Crystal	Symmetry	Case	Functional	Remark	Result	expt.
triclinic K₄TeO₅	No. 2	-	SevenNet-0 (machine-learned potential)	without LO-TO splitting	maximum zone-center phonon frequency (no LO-TO splitting) 638 1/cm	-
tetragonal ordered InAs₀.₅P₀.₅	No. 115	+2% [001] uniaxial strain, lateral dimensions fixed	GFN1-xTB (tight binding)	without LO-TO splitting	maximum zone-center phonon frequency (no LO-TO splitting) 315 1/cm	-
tetragonal ordered Sn₀.₁Si₀.₄Ge₀.₅	No. 82	uniaxial [001] strain of -1%	DFT-r2SCAN	-	mean transverse strain ε_trans 0.274 %	-
In2Ga2As3Sb	Cm	-3% biaxial strain in the (001) plane	PBEsol+D3(BJ)	-	calculated energy band gap 0.00 eV	-
orthorhombic HfSc₂O₅	No. 36	-	DFT-PBEsol	-	lattice constant a 3.931 Å; length of lattice vector b 10.35 Å; c 10.41 Å; mass density 5.464 g/cm^3; mean nearest-neighbor separation 2.028 Å; minimum first-shell distance around O 1.985 Å	-
orthorhombic-I HfO₂	No. 61	-	DFT-PBEsol	-	energy per atom referenced to the P21/c structure 8.97 meV atom⁻¹	-
tetragonal K2SnCl6	P4/mnc	+3% uniaxial strain along [001]	PBE0@PBE	-	calculated energy band gap 4.93 eV	-
orthorhombic YB₃O₆	No. 72	(100) in-plane biaxial strain of -1.2%	r²SCAN+SOC	-	calculated energy band gap 5.71 eV	-
Pt4Co2Ge3	Amm2	+0.5% biaxial strain in the (001) plane	DFT-PBE	-	lattice constant a 3.694 Å; length of lattice vector b 10.96 Å; c 6.506 Å; mass density 14.06 g/cm^3; mean nearest-neighbor separation 2.442 Å; minimum first-shell distance around Ge 2.381 Å	-
CuAu-ordered GaAs₀.₅P₀.₅	-	(001) in-plane biaxial strain of +1%	DFT-PBE	doubtful	static dielectric constant ε0 15.7	-
Hf2SnS6	-	sheet	DFT-r2SCAN	-	conduction band minimum below the vacuum level 5.42 eV	-
spinel Cr₂CdO₄	-	alternating spin-up and spin-down (001) planes	DFT-PBEsol	-	mean atomic volume 11.2 A^3/atom	Cr2CdO4 (Fd-3m): volume 11.34 Å³/atom (diffraction)
TiVC2	P4/mmm	-	DFT-r2SCAN	-	mean atomic volume 9.5 A^3/atom	-
monoclinic In₇P₄As₃	No. 8	-	PBE0	-	calculated energy band gap 1.62 eV	-
rock-salt PbSe	-	-	PW91	-	calculated energy band gap 0.57 eV	band gap 0.27 eV (powder, diffuse reflectance)
rhombohedral Ni₃IrSi₄	No. 146	-	DFT-PBE	-	electronic DOS in a window of about ±0.2 eV centered on the Fermi energy 0.268 states/eV per atom	-